With PBEsol, we obtain for Cs2SeS2 (space group Cmc21) (-1% uniaxial strain along [001]) a volume of 33.1 Å³/atom.
Calculations on GeBi2Te4 (space group I-4m2) with r2SCAN+rVV10 yield a volume of 33.1 Å³/atom. Experimentally, GeBi2Te4 (R-3m) has a volume of 29.61 Å³/atom (diffraction).
With optB88-vdW, we obtain for AgH (space group P63mc) a volume of 11.8 Å³/atom.
With PET-OMat-S (machine-learned potential), we obtain for YCu2Sb (space group P63/mmc) a volume of 19.0 Å³/atom.
Calculations on Bi2MnPb3O9 (space group P-3m1) with r2SCAN yield a volume of 14.3 Å³/atom.
With EAM (force field), we obtain for Ni5Co5Fe2 (space group C2/m) (+1% biaxial strain in the (010) plane) a volume of 11.2 Å³/atom.
Calculations on RuK2F6 (space group P-3m1) with PBEsol yield a volume of 14.7 Å³/atom.
With PET-MAD-S 1.6 (machine-learned potential), we obtain for Al4Co3Pt (space group P4/mmm) a volume of 12.1 Å³/atom.
With PET-OMat-S (machine-learned potential), we obtain for InPt6Mn (space group P4/mmm) a volume of 15.8 Å³/atom.
With MACE-MPA-0 (machine-learned potential), we obtain for CuThNO (space group P4/nmm) a volume of 13.2 Å³/atom.
With HSE06, we obtain for YScSe3 (space group P21/m) a volume of 27.0 Å³/atom.
With PBEsol, we obtain for Al2Zr6BC (space group R-3m) a volume of 18.6 Å³/atom.